DFT results

| Crystal | Space group | Case | Method | Result | experiment |
|---|---|---|---|---|---|
| gallium(III) selenide | R-3c | - | SevenNet-l3i5 (machine-learned potential) | mean atomic volume 23 Å³ per atom | Ga2Se3 (Cc): volume 24.56 Å³/atom (diffraction) |
| ordered CdSe0.4Te0.6 | I-4m2 | under 1 GPa | GGA-PBEsol | hole eff. mass (directional harmonic avg.) 0.149 m_e | - |
| NbTaTl6O8 | Amm2 | - | RPBE | mean atomic volume 23 Å³ per atom | - |
| PtTiS2Se2 | P2/m | - | rVV10 | enthalpy of formation -0.8 eV per atom | - |